Calculated properties

PBE run on GdInN2 (space group R-3m), +3% biaxial strain in the (0001) plane, other dimensions held finished: net moment = 1.8 μB/atom
EAM (force field) run on L12 Pt3Fe (space group No. 221) (remark: not the ground state) finished: shear modulus (Hill average) = 78.42 GPa, Young's modulus (Hill average) = 214.8 GPa, elastic constant C11 = 346.4 GPa, elastic constant C12 = 239.4 GPa, elastic constant C44 = 101.3 GPa, Poisson's ratio (Hill average) = 0.370
PBEsol run on Zn5S2Te3 (space group R3m), -2.25% uniaxial strain along [1-100], other dimensions held (remark: doubtful: the gap is so narrow that the bands may be inverted) finished: hole mass (harmonic mean over directions) = 0.190 m_e
PBE+D3(BJ) run on Nb2WMoSe8 (space group Imm2), +2% biaxial strain in the (010) plane finished: volume = 21 Å³/atom
WC run on PbSnSSe (space group No. 123) finished: calculated band gap = 0.0 eV
PBE run on YSc4InN6 (space group No. 8) (remark: doubtful) finished: mean electron mass = 0.40 m_e
PBE+U run on Mg2FeNbO6 (space group No. 11) finished: net moment = 0.0 μB/atom
PBE0@PBE run on GaAl2P3 (space group No. 156) finished: calculated smallest direct gap = 3.761 eV
LDA+U run on Pb3Sn2TiO9 (space group No. 6) finished: volume = 13 Å³/atom
MACE-MPA-0 (machine-learned potential) run on ScZnInO4 (space group No. 160) (remark: without LO-TO splitting) finished: top optical phonon = 648 cm-1
r2SCAN+D3(BJ) run on In3PAs2 (space group No. 44) (remark: without LO-TO splitting) finished: top optical phonon = 316 cm-1
PBE run on Heusler LiPd2Ge (space group No. 225) finished: volume = 14 Å³/atom
PBE run on ZnSiO3 (space group No. 12), +3% uniaxial deformation along [010], cell otherwise fixed finished: mean distance to the nearest neighbour = 1.781 Å, shortest distance from Zn to its first shell of neighbours = 1.937 Å, longest distance from Zn to its first shell of neighbours = 2.047 Å
PET-MAD-S 1.6 (machine-learned potential) run on BaLu2Hf (space group No. 187) finished: lowest optical phonon at the zone centre (negative if imaginary) = 12.78 cm⁻¹
optB86b-vdW run on Sc2SnHfO6 (space group No. 148), P = 3 GPa finished: calculated band gap = 2.5 eV
PBE run on TlBr (space group No. 216), at the lattice parameters of TlCl finished: static permittivity = 6; vs experimental value: unstrained TlBr (Pm-3m): static permittivity 30.3 (298 K, 10^3 to 10^7 Hz)
r2SCAN run on SrZrO3 (space group No. 63) (remark: doubtful: it includes the strain energy of another functional's geometry) finished: energy relative to the Pnma structure = 6.48 meV/atom
PBEsol run on Na2Mn2PAs (space group No. 99), spin-polarized, FM finished: lattice constant a = 3.755 Å, lattice constant c = 7.143 Å, density = 4.315 g/cm³, mean distance to the nearest neighbour = 2.501 Å
LDA run on HfWTiN3 (space group No. 44) finished: density of states within about 0.2 eV of the Fermi level = 0.385 states/eV per atom
PBEsol run on Sn2Si4C5Ge (space group P3m1) finished: density of states within about 0.4 eV of the Fermi level = 0.143 states/eV per atom
LDA run on CrF2 (space group No. 14), under biaxial strain of +2.4% in the (100) plane finished: volume = 12 Å³/atom; vs experimental value: unstrained CrF2 (P21/c): volume 12.96 Å³/atom (diffraction)
PBE0@PBE run on BN (space group No. 187) finished: calculated smallest direct gap = 6.525 eV; vs experimental value: BN (hexagonal (layered), P63/mmc): smallest direct gap 6.42 eV (film, 300 K, photocurrent excitation spectroscopy)
PBE+D3(BJ) run on TaSe2 (space group No. 194), P = 1 GPa finished: density of states within about 0.2 eV of the Fermi level = 0.818 states/eV per atom, Drude plasma energy (mean over directions) = 2.990 eV, Drude plasma energy (in the basal plane) = 3.380 eV, Drude plasma energy (along c) = 1.993 eV, resistivity times mean free path, ρλ (mean over directions) = 16.31 10⁻¹⁶ Ω m², resistivity times mean free path, ρλ (in the basal plane) = 12.25 10⁻¹⁶ Ω m²; vs experimental value: TaSe2 (P63/mmc): plasma energy 0.746 eV (along c, from the spectral weight below 2,000 cm⁻¹, by infrared reflectivity, on a single crystal); TaSe2 (P63/mmc) at ambient pressure: plasma energy 0.746 eV (single crystal, along c, polarised reflectivity)
PBE run on Cs2KScI6 (space group No. 225) finished: volume = 50 Å³/atom